Crystal	Space group	System	Theory	Remark	Computed Eg [eV]	measured
monoclinic Ge	C2/m, #12	-	hybrid DFT (HSE06)	-	0.00	-
antifluorite Rb2O	-	(110) surface plane, 19.0 Å thick film	hybrid DFT (HSE06)	-	1.76	-
Hf2CuNi5	Pmm2	-	hybrid DFT (HSE06)	-	0.00	-
Au3AgSn3	R-3	(0001) surface, 11.5 Å film	HISS	-	0.00	-
tetragonal InSb	P4_2/mnm, #136	(001) surface plane, 11.6 Å thick film	DFT (LDA)	doubtful: the gap is so narrow that the bands may be crossed or inverted	0.11	bulk InSb (F-43m): band gap = 0.17 eV (298 K)
tetragonal USi2	I4_1/amd, #141	(100) surface plane, 7.7 Å thick film	r2SCAN+SOC	-	0.00	-
orthorhombic TaMoRuRh5	Amm2, #38	-	DFT (PBEsol)	-	0.00	-
Sn6CuAg5	R-3	-	r2SCAN-L	-	0.00	-
CaSiN2	I-42d	(110) surface, 5.5 Å film	DFT (PBEsol)	-	2.38	bulk CaSiN2 (Pbca): optical gap = 4.5 eV (at an unstated temperature, by diffuse reflectance)
monoclinic MgIn2	Cm, #8	(010) surface plane, 8.4 Å thick film	DFT (PBEsol)	-	0.00	-
tetragonal BaIn2Te4	I422, #97	-	HISS	-	1.82	-
YPt2Ga	-	(10-10) thin film, approximately 11 Å thick, indexed in the ordered unit cell, with Pd on the outermost Pt sites	DFT (PBEsol)	-	0.00	-